Simulation summary

When BaAl4 [Fmmm] is calculated with PET-OMAD-S (machine-learned potential), the bulk modulus K is 49 GPa. We ran HSE06@PBE on Ga2AlN3 [P3m1] and found that its calculated Eg (direct) is 3.624 eV. When Ga2AlN3 (alloy, P63mc) is measured, the band gap is 4.09 eV (film, photoluminescence peak). We ran GGA-PBEsol on B2 NiGa and found that its C44 is 95.65 GPa and its Poisson's ratio (Hill) is 0.374. When alpha-MgH2 is calculated with GGA-PBEsol, the bulk modulus K is 52 GPa. In the lab, MgH2 (P42/mnm) shows a bulk modulus of 43 GPa (give or take 2, at room temperature). We ran r²SCAN on Nb3Rh [Pm-3n] and found that its atomic volume is 17.1 Å^3/atom. In experiments on Nb3Rh (Pm-3n), the volume is 16.73 Å³/atom (diffraction). We ran PBE+D3(BJ) on rock-salt BeO and found that its atomic volume is 5.9 Å^3/atom. When BeO (P63mc) is measured, the volume is 6.90 Å³/atom (diffraction). When KLiS [F-43m] is calculated with PET-OMAD-S (machine-learned potential), the atomic volume is 25.4 Å^3/atom. When BaGaSiH [Cm] is calculated with PET-OMAD-S (machine-learned potential), the Voigt–Reuss–Hill shear modulus is 36.01 GPa, the isotropic Young's modulus in the Voigt–Reuss–Hill (VRH) scheme is 86.88 GPa, the Poisson's ratio (Hill) is 0.206, the polycrystalline longitudinal sound velocity is 4.455 km/s, the shear sound speed (polycrystalline) is 2.710 km/s and the Debye temperature (elastic) is 328.4 K.